DFT results

ZnCdSe2 (Cm); PET-OMAD-S+D3(BJ) (machine-learned potential); formation energy from the elements -0.5 eV/atom
L11 NiCu (R-3m); r²SCAN (remark: doubtful: it includes the strain energy of another functional's geometry); formation energy from the elements 0.0 eV/atom
Sn2CdCaO6 (R3); SevenNet-0 (machine-learned potential); formation energy from the elements -1.9 eV/atom
BN (P-6m2); rev-vdW-DF2; formation energy from the elements -1.4 eV/atom; vs expt.: BN (P63/mmc): formation enthalpy -250 kJ/mol (298 K, NIST-JANAF thermochemical tables)